Simulation summary

Formula, Space group, System, Functional, Remark, Static dielectric constant, observed
AuC4N4Rb3, R3c, constrained to the K3AuC4N4 lattice, DFT (r2SCAN), -, 6, -
α-quartz GeO2, P3121, +3% biaxial strain in the (0001) plane, r2SCAN+D3(BJ), -, 6, "unstrained GeO2 (P42/mnm): static permittivity 14.5 (single crystal, in the basal plane, infrared reflectance)"
AlAs2Ga3P2, R3m, ε_biax = +2% in the (11-20) plane, DFT-PBEsol, doubtful, 14, -
Al2KRbS4, Pm, -, DFT (LDA), -, 8, -
Mg3S4Zn, P-43m, -, DFT (r2SCAN), -, 7, -
dirubidium selenide, Fdd2, constrained to the Cs2Se lattice, DFT (r2SCAN), -, 11, -
AcCsSeTe, R3m, -, DFT-PBEsol, -, 12, -
beta-NOTa, -, "(001)-plane biaxial strain: +2%, cell clamped out of plane", DFT-PBEsol, -, 29, -
Br2ClLa, Cmcm, -, DFT-PBEsol, -, 8, -
AlGaSSe2, Cc, -, DFT-PBEsol, -, 8, -
MgS2SeTeZn3, Pm, -, DFT (r2SCAN), -, 9, -
monoclinic CdH2O2, -, ε_biax = +3% in the (001) plane, DFT (r2SCAN), -, 7, -
10H-carborundum, P3m1, uniaxial [0001] strain of -0.5%, DFT (r2SCAN), -, 10, "unstrained SiC (6H, P63mc): static permittivity 9.66 (300 K)"
orthorhombic zinc silicon nitride, -, "(001)-plane biaxial strain: +1%, cell clamped out of plane", DFT (r2SCAN), -, 10, -
Br2ClCs4F4I, Amm2, -, DFT (r2SCAN), -, 9, -
CoH6La, R-3m, -, DFT-PBEsol, -, 28, -